First-principles data

rhombohedral AgBiSe2, +1.6% (10-10) biaxial strain by HSE06 => calculated band gap 0.7 eV; vs measured: unstrained AgBiSe2 (P-3m1): band gap 0.6 eV (at an unstated temperature)
PbCaF4 in R-3m by PBE+D3(BJ) => calculated band gap 4.7 eV
Pb2ZrSnO6 in Fm-3m, at 7.5 GPa by PBEsol => calculated band gap 2.5 eV
Na2SrSnO4 in P-6m2, -1.6% strain applied along the [0001] axis by HSE06@PBE => calculated band gap 1.6 eV